Calculated properties

HgSn2Se3 (I4/mmm, tetragonal) by PET-OMat-S (machine-learned potential) => elastic constant C44 9.77 GPa, Poisson's ratio (Hill average) 0.334, longitudinal speed of sound in a polycrystal 3.117 km/s, transverse speed of sound in a polycrystal 1.557 km/s, elastic Debye temperature 174.0 K
CaGeAs2 (I-42d, tetragonal), under 0.5 GPa by DFT (LDA) => elastic constant C11 120.3 GPa, elastic constant C12 53.75 GPa, elastic constant C13 36.27 GPa, elastic constant C33 38.37 GPa, elastic constant C44 6.33 GPa
SrInCuS2Se (Cmcm) by PET-OMat-S (machine-learned potential) => formation energy -0.91 eV per atom
Ni12AlSb3 (P4/mmm, tetragonal) by DFT (PBEsol) (remark: without LO-TO splitting) => highest zone-center phonon frequency 340 cm⁻¹
akimotoite (magnesium metasilicate) (R-3, rhombohedral), -4.5% uniaxial deformation along [1-100] by GLLB-SC => hole mass (harmonic mean over directions) 1.575 m_e
Mn16SnGe (C2/m), +3.6% uniaxial strain along [010], other dimensions held by hybrid DFT (HSE06) => computed band gap 0.00 eV
MnFe2Pt2Pd (P4/mmm, tetragonal) by PET-OMat-S (machine-learned potential) => volume 14.3 Å³ per atom
Pb4CdSeTe4 (I4/mmm) by SevenNet-l3i5 (machine-learned potential) => shear modulus (Hill average) 18.59 GPa, Young's modulus (Hill average) 46.70 GPa, elastic constant C11 58.98 GPa, elastic constant C12 36.32 GPa, elastic constant C13 2.45 GPa, elastic constant C33 86.51 GPa
Ni2Rh2Al5Si3 (Fmm2) by DFT (LDA) (remark: doubtful: it includes the strain energy of another functional's geometry) => formation energy -0.60 eV per atom
ScSeF (C2/m, monoclinic) by r2SCAN+D3(BJ) => hole mass (harmonic mean over directions) 0.733 m_e, shear modulus (Hill average) 29.27 GPa, Young's modulus (Hill average) 78.14 GPa, Poisson's ratio (Hill average) 0.335
CsMnSb (P4/nmm, tetragonal) by PBEsol+DMFT => largest lasting moment of a d shell in the paramagnet 4.677 μB, largest instantaneous moment of a d shell 4.713 μB
AgH4C2N3Se2 (P21/c) by evGW0@r2SCAN => computed band gap 3.76 eV
HfWTi2Si4 (Pmm2), at 9 GPa by DFT (r2SCAN) => volume 14.6 Å³ per atom
W2CoIr (Pmma), -1.5% biaxial strain in the (010) plane by optPBE-vdW => density of states within about 0.4 eV of the Fermi level 0.776 states/eV per atom
LiRhSe2 (P-3m1), at 4 GPa by DFT (PBEsol) => bulk modulus 82 GPa
Ti8Fe2InGa5 (I4/mmm, tetragonal) by DFT (r2SCAN) => volume 15.3 Å³ per atom
YSi2 (P6/mmm), +2.25% shear strain between [1-100] and [11-20] by DFT (LDA) => computed band gap 0.00 eV [experimental value: unstrained YSi2 (phase not stated): band gap 0 eV (metallic, no gap)]
calcium peroxide (CaO2) (Fm-3m, cubic) by WC (remark: doubtful: it includes the strain energy of another functional's geometry) => energy relative to the I4/mmm structure 664.5 meV/atom
strontium lanthanum gallate (SrLaGaO4) (I4mm, tetragonal) by hybrid DFT (HSE06) (remark: doubtful) => hole mass (harmonic mean over directions) 2.294 m_e
Cd2Be4Se3Te3 (P3m1, trigonal), +0.8% (0001) biaxial strain by DFT (PBEsol) => volume 23.3 Å³ per atom
AlGaBr6 (Fm-3m, cubic) by DFT (LDA) => density of states within about 0.2 eV of the Fermi level 0.532 states/eV per atom
LaLuCu2O5 (Cm, monoclinic), +3.6% uniaxial deformation along [010] by DFT (PBEsol) => density of states within about 0.2 eV of the Fermi level 0.275 states/eV per atom, energy relative to the unstrained cell 7.601 meV/atom, uniaxial stress, positive in tension 5.027 GPa
C18H12F4 (P-1) by r2SCAN+D3(BJ) => volume 9.9 Å³ per atom [experimental value: volume 10.41 Å³/atom (183 K, diffraction)]
zirconium germanate (ZrGeO4) (Cmmm, orthorhombic) by DFT (PBEsol) => static dielectric constant 24.4
Co2Ag2Cu3 (R3m, rhombohedral), under 6 GPa by DFT (PBEsol) => density of states within about 0.2 eV of the Fermi level 0.769 states/eV per atom, spin polarisation near the Fermi level -59.88 %, largest spin moment on one atom 1.609 μB
monoclinic silver carbonate, +1.5% uniaxial deformation along [100] by DFT (PBEsol) => mean electron effective mass 0.78 electron masses
V2B (I4/mcm, tetragonal), under 20 GPa by DFT (r2SCAN) => volume 9.7 Å³ per atom
NaIF (I4/mmm) by SCAN => computed smallest direct gap 0.831 eV
MnCoB2 (Pmc21, orthorhombic) by mBEEF => net magnetic moment 0.54 μB per atom [experimental value: Co0.5Mn0.5B (alloy, Pnma): saturation moment per atom 0.4245 μB (VSM)]
Ag2HgSiOTe3 (Cm, monoclinic) by MVS => computed smallest direct gap 1.555 eV
TiNbGa2As2 (P4mm, tetragonal) by DFT (r2SCAN) => computed band gap 0.00 eV
PdAl2 (Fm-3m, cubic), -1% (110) biaxial strain by SevenNet-l3i5 (machine-learned potential) => volume 17.4 Å³ per atom